Calculated properties

HSE06 hybrid DFT run on AgGaTe2 in I-42d, temperature: 300 finished: lattice contribution to the thermal conductivity at 300 K, maximum over all directions (Boltzmann transport, HSE06) = 2.11 W/(m K), HSE06-BTE average κ_lat at 300 K with no isotope scattering = 2.11 W/(m K), HSE06-BTE ratio of four-phonon to total scattering for heat-conducting modes at T = 300 K = 21.2 %, Λ at κ_cum/κ_L = 0.5 (HSE06 phonon BTE, 300 K) = 103.2 nm, lattice thermal conductivity along the a axis at 300 K from the Boltzmann transport equation with HSE06 = 2.11 W/(m K), lattice contribution to the thermal conductivity along b at 300 K (Boltzmann transport, HSE06 hybrid functional) = 2.11 W/(m K); vs measured: thermal conductivity = 1 W/(m K) (chalcopyrite, 300 K)
HSE06 hybrid DFT run on CuGeAsSe in Pmn21, temperature: 300 (remark: without scattering by electrons) finished: lattice contribution to the thermal conductivity at 300 K, maximum over all directions (Boltzmann transport, HSE06) = 9.48 W/(m K), HSE06-BTE average κ_lat at 300 K with no isotope scattering = 8.41 W/(m K), lattice thermal conductivity along the a axis at 300 K from the Boltzmann transport equation with HSE06 = 9.48 W/(m K), lattice contribution to the thermal conductivity along b at 300 K (Boltzmann transport, HSE06 hybrid functional) = 7.02 W/(m K), lattice part of the thermal conductivity parallel to c at 300 K (Boltzmann transport theory, HSE06 hybrid DFT) = 8.36 W/(m K)
HSE06 hybrid DFT run on Mg4CdS5 in R3m finished: lattice contribution to the thermal conductivity at 300 K, maximum over all directions (Boltzmann transport, HSE06) = 19.33 W/(m K)
HSE06 hybrid DFT run on SrGeTeO6 in P312 finished: lattice contribution to the thermal conductivity at 300 K, maximum over all directions (Boltzmann transport, HSE06) = 12.45 W/(m K)
HSE06 hybrid DFT run on Cd3InAlO6 in R3m, temperature: 300 finished: lattice contribution to the thermal conductivity at 300 K, maximum over all directions (Boltzmann transport, HSE06) = 9.68 W/(m K), HSE06-BTE average κ_lat at 300 K with no isotope scattering = 7.68 W/(m K), HSE06-BTE ratio of four-phonon to total scattering for heat-conducting modes at T = 300 K = 10.9 %, Λ at κ_cum/κ_L = 0.5 (HSE06 phonon BTE, 300 K) = 28.4 nm, lattice thermal conductivity along the a axis at 300 K from the Boltzmann transport equation with HSE06 = 9.68 W/(m K), lattice contribution to the thermal conductivity along b at 300 K (Boltzmann transport, HSE06 hybrid functional) = 9.68 W/(m K)
HSE06 hybrid DFT run on CdTe in P63mc finished: lattice contribution to the thermal conductivity at 300 K, maximum over all directions (Boltzmann transport, HSE06) = 5.21 W/(m K)
HSE06 hybrid DFT run on Cu2CdSiSeS3 in Cm, temperature: 300 finished: lattice contribution to the thermal conductivity at 300 K, maximum over all directions (Boltzmann transport, HSE06) = 4.51 W/(m K), HSE06-BTE average κ_lat at 300 K with no isotope scattering = 3.98 W/(m K), HSE06-BTE ratio of four-phonon to total scattering for heat-conducting modes at T = 300 K = 14.3 %, Λ at κ_cum/κ_L = 0.5 (HSE06 phonon BTE, 300 K) = 126.1 nm, lattice thermal conductivity along the a axis at 300 K from the Boltzmann transport equation with HSE06 = 4.51 W/(m K), lattice contribution to the thermal conductivity along b at 300 K (Boltzmann transport, HSE06 hybrid functional) = 4.19 W/(m K)
HSE06 hybrid DFT run on ZnAlSbTe in Pmn21, temperature: 300 finished: lattice contribution to the thermal conductivity at 300 K, maximum over all directions (Boltzmann transport, HSE06) = 14.73 W/(m K), HSE06-BTE average κ_lat at 300 K with no isotope scattering = 14.38 W/(m K), HSE06-BTE ratio of four-phonon to total scattering for heat-conducting modes at T = 300 K = 13.5 %, Λ at κ_cum/κ_L = 0.5 (HSE06 phonon BTE, 300 K) = 233.2 nm, lattice thermal conductivity along the a axis at 300 K from the Boltzmann transport equation with HSE06 = 14.73 W/(m K), lattice contribution to the thermal conductivity along b at 300 K (Boltzmann transport, HSE06 hybrid functional) = 13.27 W/(m K)
HSE06 hybrid DFT run on Hf2O(AsO4)2 in C2/m finished: lattice contribution to the thermal conductivity at 300 K, maximum over all directions (Boltzmann transport, HSE06) = 7.33 W/(m K)
HSE06 hybrid DFT run on RbAlF4 in Pmmn, temperature: 300 finished: lattice contribution to the thermal conductivity at 300 K, maximum over all directions (Boltzmann transport, HSE06) = 3.80 W/(m K), HSE06-BTE average κ_lat at 300 K with no isotope scattering = 2.79 W/(m K), HSE06-BTE ratio of four-phonon to total scattering for heat-conducting modes at T = 300 K = 19.5 %, Λ at κ_cum/κ_L = 0.5 (HSE06 phonon BTE, 300 K) = 2.1 nm, lattice thermal conductivity along the a axis at 300 K from the Boltzmann transport equation with HSE06 = 3.74 W/(m K), lattice contribution to the thermal conductivity along b at 300 K (Boltzmann transport, HSE06 hybrid functional) = 3.80 W/(m K)
HSE06 hybrid DFT run on iridarsenite (IrAs2) in P21/c finished: lattice contribution to the thermal conductivity at 300 K, maximum over all directions (Boltzmann transport, HSE06) = 39.74 W/(m K)
HSE06 hybrid DFT run on FeO in C2/c, temperature: 300, grain: 1 (remark: without scattering by spins) finished: lattice contribution to the thermal conductivity at 300 K, maximum over all directions (Boltzmann transport, HSE06) = 9.39 W/(m K), HSE06-BTE average κ_lat at 300 K with no isotope scattering = 8.17 W/(m K), lattice thermal conductivity along the a axis at 300 K from the Boltzmann transport equation with HSE06 = 8.07 W/(m K), lattice contribution to the thermal conductivity along b at 300 K (Boltzmann transport, HSE06 hybrid functional) = 8.95 W/(m K), lattice part of the thermal conductivity parallel to c at 300 K (Boltzmann transport theory, HSE06 hybrid DFT) = 6.39 W/(m K); vs measured: FeO (wustite, Fm-3m): thermal conductivity = 10 W/(m K) (296 K)
HSE06 hybrid DFT run on GaSi3C3N in Pm finished: lattice contribution to the thermal conductivity at 300 K, maximum over all directions (Boltzmann transport, HSE06) = 199.63 W/(m K), HSE06 isotope effect P = κ_pure/κ_nat − 1 on the lattice thermal conductivity at 300 K = 7.4 %
HSE06 hybrid DFT run on Cu2HgSnSe3S in Cm, temperature: 300 (remark: k-mesh untested) finished: lattice contribution to the thermal conductivity at 300 K, maximum over all directions (Boltzmann transport, HSE06) = 2.30 W/(m K), HSE06-BTE average κ_lat at 300 K with no isotope scattering = 2.12 W/(m K), lattice thermal conductivity along the a axis at 300 K from the Boltzmann transport equation with HSE06 = 2.12 W/(m K), lattice contribution to the thermal conductivity along b at 300 K (Boltzmann transport, HSE06 hybrid functional) = 2.30 W/(m K), lattice part of the thermal conductivity parallel to c at 300 K (Boltzmann transport theory, HSE06 hybrid DFT) = 1.90 W/(m K)
HSE06 hybrid DFT run on NaLiCrO4 in Cmcm finished: lattice contribution to the thermal conductivity at 300 K, maximum over all directions (Boltzmann transport, HSE06) = 3.59 W/(m K)
HSE06 hybrid DFT run on CdSb-type ZnAs finished: lattice contribution to the thermal conductivity at 300 K, maximum over all directions (Boltzmann transport, HSE06) = 3.45 W/(m K), HSE06 isotope effect P = κ_pure/κ_nat − 1 on the lattice thermal conductivity at 300 K = 0.58 %
HSE06 hybrid DFT run on Ca2BiScO6 in P21/c finished: lattice contribution to the thermal conductivity at 300 K, maximum over all directions (Boltzmann transport, HSE06) = 4.55 W/(m K)
HSE06 hybrid DFT run on Li2ZnF4 in Imma, temperature: 300 finished: lattice contribution to the thermal conductivity at 300 K, maximum over all directions (Boltzmann transport, HSE06) = 4.45 W/(m K), HSE06-BTE average κ_lat at 300 K with no isotope scattering = 3.66 W/(m K), HSE06-BTE ratio of four-phonon to total scattering for heat-conducting modes at T = 300 K = 11.9 %, Λ at κ_cum/κ_L = 0.5 (HSE06 phonon BTE, 300 K) = 14.3 nm, lattice thermal conductivity along the a axis at 300 K from the Boltzmann transport equation with HSE06 = 3.13 W/(m K), lattice contribution to the thermal conductivity along b at 300 K (Boltzmann transport, HSE06 hybrid functional) = 4.45 W/(m K)
HSE06 hybrid DFT run on Lu2S3 in R-3c finished: lattice contribution to the thermal conductivity at 300 K, maximum over all directions (Boltzmann transport, HSE06) = 7.31 W/(m K)
HSE06 hybrid DFT run on half-Heusler LuNiSb in F-43m, temperature: 300 finished: lattice contribution to the thermal conductivity at 300 K, maximum over all directions (Boltzmann transport, HSE06) = 10.84 W/(m K), HSE06-BTE average κ_lat at 300 K with no isotope scattering = 11.06 W/(m K), HSE06-BTE ratio of four-phonon to total scattering for heat-conducting modes at T = 300 K = 5.7 %, Λ at κ_cum/κ_L = 0.5 (HSE06 phonon BTE, 300 K) = 48.8 nm, lattice thermal conductivity along the a axis at 300 K from the Boltzmann transport equation with HSE06 = 10.84 W/(m K), lattice contribution to the thermal conductivity along b at 300 K (Boltzmann transport, HSE06 hybrid functional) = 10.84 W/(m K); vs measured: thermal conductivity = 5.9 W/(m K) (polycrystal, 300 K, less the electrons' part, laser flash)
HSE06 hybrid DFT run on MgCd3Se4 in I-42m, temperature: 300 finished: lattice contribution to the thermal conductivity at 300 K, maximum over all directions (Boltzmann transport, HSE06) = 6.00 W/(m K), HSE06-BTE average κ_lat at 300 K with no isotope scattering = 6.08 W/(m K), HSE06-BTE ratio of four-phonon to total scattering for heat-conducting modes at T = 300 K = 17.0 %, Λ at κ_cum/κ_L = 0.5 (HSE06 phonon BTE, 300 K) = 186.6 nm, lattice thermal conductivity along the a axis at 300 K from the Boltzmann transport equation with HSE06 = 6.00 W/(m K), lattice contribution to the thermal conductivity along b at 300 K (Boltzmann transport, HSE06 hybrid functional) = 6.00 W/(m K)
HSE06 hybrid DFT run on chalcopyrite AgAlTe2, temperature: 300 finished: lattice contribution to the thermal conductivity at 300 K, maximum over all directions (Boltzmann transport, HSE06) = 2.01 W/(m K), HSE06-BTE average κ_lat at 300 K with no isotope scattering = 1.98 W/(m K), HSE06-BTE ratio of four-phonon to total scattering for heat-conducting modes at T = 300 K = 21.7 %, Λ at κ_cum/κ_L = 0.5 (HSE06 phonon BTE, 300 K) = 88.6 nm, lattice thermal conductivity along the a axis at 300 K from the Boltzmann transport equation with HSE06 = 2.01 W/(m K), lattice contribution to the thermal conductivity along b at 300 K (Boltzmann transport, HSE06 hybrid functional) = 2.01 W/(m K)
HSE06 hybrid DFT run on Ag2CdZn3Ga2S8 in P1 finished: lattice contribution to the thermal conductivity at 300 K, maximum over all directions (Boltzmann transport, HSE06) = 4.07 W/(m K)
HSE06 hybrid DFT run on rosiaite-type CaSb2O6, temperature: 300 finished: lattice contribution to the thermal conductivity at 300 K, maximum over all directions (Boltzmann transport, HSE06) = 16.56 W/(m K), HSE06-BTE average κ_lat at 300 K with no isotope scattering = 13.11 W/(m K), HSE06-BTE ratio of four-phonon to total scattering for heat-conducting modes at T = 300 K = 4.8 %, Λ at κ_cum/κ_L = 0.5 (HSE06 phonon BTE, 300 K) = 44.0 nm, lattice thermal conductivity along the a axis at 300 K from the Boltzmann transport equation with HSE06 = 16.56 W/(m K), lattice contribution to the thermal conductivity along b at 300 K (Boltzmann transport, HSE06 hybrid functional) = 16.56 W/(m K)
HSE06 hybrid DFT run on Ba4Cu2O7 in P21/c, temperature: 300 finished: lattice contribution to the thermal conductivity at 300 K, maximum over all directions (Boltzmann transport, HSE06) = 3.37 W/(m K), HSE06-BTE average κ_lat at 300 K with no isotope scattering = 3.31 W/(m K), HSE06-BTE ratio of four-phonon to total scattering for heat-conducting modes at T = 300 K = 5.8 %, Λ at κ_cum/κ_L = 0.5 (HSE06 phonon BTE, 300 K) = 42.8 nm, lattice thermal conductivity along the a axis at 300 K from the Boltzmann transport equation with HSE06 = 3.19 W/(m K), lattice contribution to the thermal conductivity along b at 300 K (Boltzmann transport, HSE06 hybrid functional) = 3.37 W/(m K)
HSE06 hybrid DFT run on Ga4TiO8 in C2/m, temperature: 300 finished: lattice contribution to the thermal conductivity at 300 K, maximum over all directions (Boltzmann transport, HSE06) = 16.79 W/(m K), HSE06-BTE average κ_lat at 300 K with no isotope scattering = 9.95 W/(m K), HSE06-BTE ratio of four-phonon to total scattering for heat-conducting modes at T = 300 K = 11.4 %, Λ at κ_cum/κ_L = 0.5 (HSE06 phonon BTE, 300 K) = 32.4 nm, lattice thermal conductivity along the a axis at 300 K from the Boltzmann transport equation with HSE06 = 5.14 W/(m K), lattice contribution to the thermal conductivity along b at 300 K (Boltzmann transport, HSE06 hybrid functional) = 16.79 W/(m K)
HSE06 hybrid DFT run on AlSiCN in Pmn21, temperature: 300, grain: 20 finished: lattice contribution to the thermal conductivity at 300 K, maximum over all directions (Boltzmann transport, HSE06) = 304.03 W/(m K), HSE06-BTE average κ_lat at 300 K with no isotope scattering = 270.93 W/(m K), HSE06-BTE ratio of four-phonon to total scattering for heat-conducting modes at T = 300 K = 1.6 %, Λ at κ_cum/κ_L = 0.5 (HSE06 phonon BTE, 300 K) = 455.3 nm, lattice thermal conductivity along the a axis at 300 K from the Boltzmann transport equation with HSE06 = 304.03 W/(m K), lattice contribution to the thermal conductivity along b at 300 K (Boltzmann transport, HSE06 hybrid functional) = 246.37 W/(m K)
HSE06 hybrid DFT run on YZnAsO in P4/nmm finished: lattice contribution to the thermal conductivity at 300 K, maximum over all directions (Boltzmann transport, HSE06) = 6.53 W/(m K)
HSE06 hybrid DFT run on Mg5SeS4 in I4/mmm finished: lattice contribution to the thermal conductivity at 300 K, maximum over all directions (Boltzmann transport, HSE06) = 7.88 W/(m K), HSE06 isotope effect P = κ_pure/κ_nat − 1 on the lattice thermal conductivity at 300 K = 1.99 %
HSE06 hybrid DFT run on GaSiO3 in P-31m finished: lattice contribution to the thermal conductivity at 300 K, maximum over all directions (Boltzmann transport, HSE06) = 50.95 W/(m K)
HSE06 hybrid DFT run on MgZn3O4 in P3m1 finished: lattice contribution to the thermal conductivity at 300 K, maximum over all directions (Boltzmann transport, HSE06) = 44.59 W/(m K)
HSE06 hybrid DFT run on sphalerite-type CdSe, temperature: 300 finished: lattice contribution to the thermal conductivity at 300 K, maximum over all directions (Boltzmann transport, HSE06) = 10.19 W/(m K), HSE06-BTE average κ_lat at 300 K with no isotope scattering = 10.48 W/(m K), HSE06-BTE ratio of four-phonon to total scattering for heat-conducting modes at T = 300 K = 32.0 %, Λ at κ_cum/κ_L = 0.5 (HSE06 phonon BTE, 300 K) = 248.9 nm, lattice thermal conductivity along the a axis at 300 K from the Boltzmann transport equation with HSE06 = 10.19 W/(m K), lattice contribution to the thermal conductivity along b at 300 K (Boltzmann transport, HSE06 hybrid functional) = 10.19 W/(m K); vs measured: CdSe (hexagonal, point group 6mm, P63mc): thermal conductivity = 6.2 W/(m K) (single crystal, in the basal plane, 293 K)